With the study of doping limits (r2SCAN, against HSE06's band edges), we obtain for triclinic Ag2W2O7 [P-1] an E_CBM − E_pin for n-type doping of 0.81 eV and an E_F − E_V at the p-type doping limit of 0.57 eV. Calculations on the (001) face of tetragonal CaZr2Rh3 [P4/mmm] with r2SCAN meta-GGA (remark: on (001), O next to Ca, H to Ca and Rh) yield a r²SCAN barrier height ΔE‡ for dissociating adsorbed H2O of 0.40 eV and a r2SCAN transition-state energy for H2O dissociation of -0.379 eV. With r2SCANh, we obtain for triclinic Mg8Ge7SiAs12P4 [P1] a magnetic moment per atom of 0.00 μ_B/atom. Calculations on ZrSiO4 [F-43m] with r2SCAN meta-GGA yield an average volume per atom of 23.3 Å3/atom. As measured, ZrSiO4 (I41/amd) has a volume of 10.93 Å³/atom (diffraction).